First-principles data

Experiment gives LaLuO3 (Pnma) an optical gap of 5.6 eV (at an unstated temperature, on a single crystal). We ran HSE06@PBE on LaLuO3 in C2/m and found that its calculated smallest direct gap is 5.803 eV. When AlB3N4 in Imm2 (at 8 GPa) is calculated with PBE+D3(BJ), the lattice constant a is 2.616 Å, the lattice constant b is 11.11 Å, the lattice constant c is 4.688 Å, the density is 2.814 g/cm³, the mean distance to the nearest neighbour is 1.490 Å and the shortest distance from B to its first shell of neighbours is 1.358 Å. We ran PBE on ordered Ta0.5Nb0.5P in R-3m and found that its resistivity times mean free path, ρλ (in the basal plane) is 5.972 10⁻¹⁶ Ω m² and its resistivity times mean free path, ρλ (along c) is 6.076 10⁻¹⁶ Ω m². We ran MACE-MPA-0 (machine-learned potential) on SnCd2Ag4Mg in R-3m (under uniaxial strain of -0.5% in the [0001] direction) and found that its energy relative to the unstrained cell is 0.102 meV/atom and its uniaxial stress, positive in tension is -0.332 GPa. We ran PET-OMat-S (machine-learned potential) on Co4HfZrSi4 in Cmmm and found that its formation energy is -0.8 eV per atom. When CsCl-type TiNi is calculated with r²SCAN, the density of states within about 0.2 eV of the Fermi level is 1.205 states/eV per atom and the mean Fermi velocity is 3.773 10⁵ m/s. We ran PET-OMAD-S+D3(BJ) (machine-learned potential) on Ga4In4SSe7 in P3m1 (remark: without LO-TO splitting) and found that its highest zone-center phonon is 296 cm⁻¹. When PbZrSr2O6 in P4/mmm is calculated with PBEsol (remark: doubtful: it includes the strain energy of another functional's geometry), the formation energy is -2.5 eV per atom.